Calculated properties

HfMoO5 (C2/m) (Cm order with 86% unlike pairs) was studied in DFT-LDA (remark: doubtful), where its CBM effective mass equals 0.81 mₑ. ordered CaMg<sub>0.5</sub>Zn<sub>1.5</sub>O<sub>3</sub> (R3) ((0001) in-plane biaxial strain of -1%) was studied in DFT (PBEsol), where its hole effective mass (harmonic mean over directions) equals 2.233 mₑ. Al4As3Sb (Cm) was studied in MS2, where its hole effective mass (harmonic mean over directions) equals 0.282 mₑ. Within DFT (PBEsol), CoNi2Cu (P2/m) (-2.4% biaxial strain in the (010) plane) is found to have a net spin moment of 0.7 Bohr magnetons per atom. Within r2SCAN meta-GGA, ordered Sn<sub>0.5</sub>Ge<sub>0.125</sub>Si<sub>0.375</sub> (Pmm2) ((010) in-plane biaxial strain of +1.2%) is found to have a lattice parameter a of 4.293 Å, a b of 4.254 Å, a c lattice constant of 12.25 Å, a density ρ of 4.690 g/cm^3, a mean nearest-neighbor separation of 2.586 Å and a d<sub>min</sub>(Sn–first shell) of 2.609 Å. Ga<sub>2</sub>MgS<sub>2</sub>Se<sub>2</sub> (C2) ((001) in-plane biaxial strain of +2.25%) was studied in HSE06@PBE, where its calculated bandgap energy equals 3.1 eV. Within GLLB-SC, AlGaO<sub>3</sub> (R3c) (+1.6% biaxial strain in (0001), no Poisson relaxation) is found to have a calculated E<sub>g</sub> (direct) of 5.677 eV. Experiment gives AlGaO3 (alloy, R-3c) a band gap of 6.45 eV (film, XPS energy-loss onset). Mo<sub>2</sub>W<sub>2</sub>ScHf (Imm2) was studied in LAK (remark: doubtful: it includes the strain energy of another functional's geometry), where its enthalpy of formation equals 0.0 eV/atom. Within PET-OMat-S (machine-learned potential), ZnK4CSe (R3m, rhombohedral) is found to have an elastic stiffness c44 of 8.00 GPa. Within DFT-LDA, T-La2CuO4 (I4/mmm) is found to have a volume per atom of 14 A^3/atom. Experimentally, La2CuO4 (Cmce) has a volume of 13.63 Å³/atom (diffraction). Ni<sub>2</sub>Ge (Pnma) ((001) in-plane biaxial strain of -1.5%) was studied in DFT (PBEsol), where its volume per atom equals 11 A^3/atom. Within DFT (PBEsol), Ti<sub>2</sub>ZrPb<sub>3</sub>O<sub>9</sub> (Pm) (+2.25% biaxial strain in (001), no Poisson relaxation) is found to have a mean nearest-neighbor separation of 2.018 Å, a d<sub>min</sub>(Pb–first shell) of 2.377 Å and a longest Pb bond length in the first coordination shell of 2.915 Å.